## Pt5NiGe3 (space group Amm2)
DFT (r2SCAN) results
E_f: -0.37 eV per atom

## TlSe-type In0.5Ga0.5Se, +2.4% uniaxial strain along [110]
DFT (r2SCAN) results
strain-induced change in total energy: 1.549 meV atom⁻¹
σ (uniaxial, tension positive): 0.783 GPa

## Na2CuAsO4 (space group P1), on the lattice of Ag2CuAsO4
B1WC results
theoretical electronic band gap: 2.13 eV

## Nb3CrAl2C2 (space group P3m1)
MS0 results
density of states N(E) averaged over approximately EF ± 0.2 eV: 0.373 states/eV per atom

## CrPd8 (space group I4/mmm), no spin
DFT (r2SCAN) results
density of states N(E) averaged over approximately EF ± 0.4 eV: 1.496 states/eV per atom

## CdSbO2F (space group P21/m), -1% uniaxial strain along [010]
HSE06+D3 results
theoretical minimum direct energy gap: 3.164 eV
harmonic average of the effective mass of holes over crystal directions: 0.797 m_e
strain-induced change in total energy: 0.474 meV atom⁻¹
σ (uniaxial, tension positive): -0.999 GPa

## CdSbSe2Cl (space group C2/m), on the lattice of CdSbS2Cl
DFT-LDA results
theoretical electronic band gap: 1.16 eV

## ordered Mo1.5W1.5Si (space group R32)
DFT (r2SCAN) results
lattice constant a: 6.928 Å
lattice parameter c: 8.484 Å
density ρ: 12.65 g/cm³
average nearest-neighbor distance: 2.520 Å
shortest bond length from W to its first coordination sphere: 2.449 Å
distance from W to its farthest first-shell neighbor: 3.009 Å

## 4H-germanium (space group P6_3/mmc)
r2SCANh results
theoretical minimum direct energy gap: 0.708 eV
median ħω of optical transitions: 3.990 eV

## EuPtGe3 (space group I4mm), on the lattice of EuCoGe3
rSCAN results
max. atomic spin moment ms: 6.451 μB

## D022 NbPd3, at 8 GPa
mBEEF results
volume per atom: 14.5 Å3/atom
observed: NbPd3 (I4/mmm) at ambient pressure: volume = 15.01 Å³/atom (diffraction)

## Nb6NiPt (space group Pm-3)
DFT (r2SCAN) results
lattice constant a: 5.125 Å
density ρ: 10.01 g/cm³
average nearest-neighbor distance: 2.624 Å

## BeSiP2 (space group Amm2)
DFT (r2SCAN) results
density ρ: 2.462 g/cm³
average nearest-neighbor distance: 2.181 Å
lattice constant a: 7.239 Å
b lattice parameter: 7.234 Å
lattice parameter c: 10.20 Å
avg. NN distance at the P site (4 neighbors): 2.219 Å

## NiCuAl2 (space group P4/mmm), +2% biaxial strain in the (001) plane, other dimensions held
hybrid DFT (HSE06) results
density of states N(E) averaged over approximately EF ± 0.2 eV: 0.175 states/eV per atom
average vF: 13.20 10⁵ m/s
strain-induced change in total energy: 8.592 meV atom⁻¹
half-trace of the in-plane stress tensor (compression negative): 6.013 GPa

## tin carbide (space group R3m)
r2SCANh results
volume per atom: 15.9 Å3/atom

## Sn4SO7 (space group R3)
DFT (r2SCAN) results
harmonic average of the effective mass of holes over crystal directions: 2.331 m_e

## Pt2Cu3 (space group I4/mmm)
HSEsol results
volume per atom: 12.8 Å3/atom

## Pd3Pt3Al8 (space group P2/m)
PET-OMat-S (machine-learned potential) results
E_f: -0.73 eV per atom

## AlB2-type molybdenum diboride
SevenNet-0 (machine-learned potential) results
compression modulus: 313 GPa
observed: bulk modulus = 317 GPa (powder, synchrotron XRD in a diamond anvil cell to 32.1 GPa)

## NiAs-type TiTe (space group P63/mmc), at 4.5 GPa
GW (G0W0@PBEsol) results
density of states N(E) averaged over approximately EF ± 0.2 eV: 0.549 states/eV per atom
average vF: 2.343 10⁵ m/s

## CuZn2P2O8 (space group P-1)
DFT (PBEsol) results
magnetization M: 0.08 Bohr magnetons per atom

## AlNi2Cu5 (space group C2/m), at 5 GPa
DFT (r2SCAN) results
volume per atom: 11.1 Å3/atom

## InAgO (space group Cmme)
DFT (PBEsol) results
volume per atom: 17.9 Å3/atom

## VRe8 (space group I4/mmm)
mBEEF results
density of states N(E) averaged over approximately EF ± 0.2 eV: 0.925 states/eV per atom